Computed values

PBEsol gives K2Na2PoSe [P4/nmm] a volume per atom of 32.4 Å^3/atom.

PBEsol gives TiGa2 [Cmmm] (under uniaxial strain of +1.2% in the [010] direction) a volume per atom of 15.3 Å^3/atom.

HSE06 gives Na2BrI [Imma] a volume per atom of 30.4 Å^3/atom.

HSE06 gives W2RuCo2Si4 [P3m1] a volume per atom of 14.2 Å^3/atom.

PET-OMAD-S (machine-learned potential) predicts that TiZrCN [R3m] has a volume per atom of 10.9 Å^3/atom.

r2SCAN gives LaAu3Al2 [P6/mmm] a volume per atom of 20.0 Å^3/atom.

PET-OMat-S (machine-learned potential) predicts that TiCo6Ge6 [P6/mmm] has a volume per atom of 13.0 Å^3/atom.

PBEsol gives Be5Fe [F-43m] (spin-unpolarized) a volume per atom of 8.0 Å^3/atom.

r2SCAN gives ScHf5 [Cm] (under 1 GPa pressure) a volume per atom of 22.2 Å^3/atom.

PET-OMat-S (machine-learned potential) gives BeHg4S5 [R3m] a volume per atom of 24.3 Å^3/atom.

PET-OMat-S (machine-learned potential) gives spinel GeFe2O4 a volume per atom of 11.1 Å^3/atom. In experiments on it, the volume is 10.63 Å³/atom (diffraction).

LDA predicts that Ni3Cu [Pmm2] has a volume per atom of 10.2 Å^3/atom.